First-principles data

compound & symmetry & expt. & functional & result \\
\hline
NaCaTi2SiO6(PO4) & #5 & - & GW (G₀W₀@r2SCAN) & calculated band gap 5.37 eV \\
Sr2Pd3P3 & Immm & Sr2Pd3P3 (Pmmm): volume = 18.92 Å³/atom (diffraction) & DFT-r2SCAN & volume 19.1 Å³/atom \\
Hf2CuSb3 & #115 & - & DFT-r2SCAN & formation energy -0.40 eV/atom \\
Ti2Ni4P3 & Amm2 & - & DFT-PBEsol & spin polarisation of the current, negative for the minority spin 0.0 % \\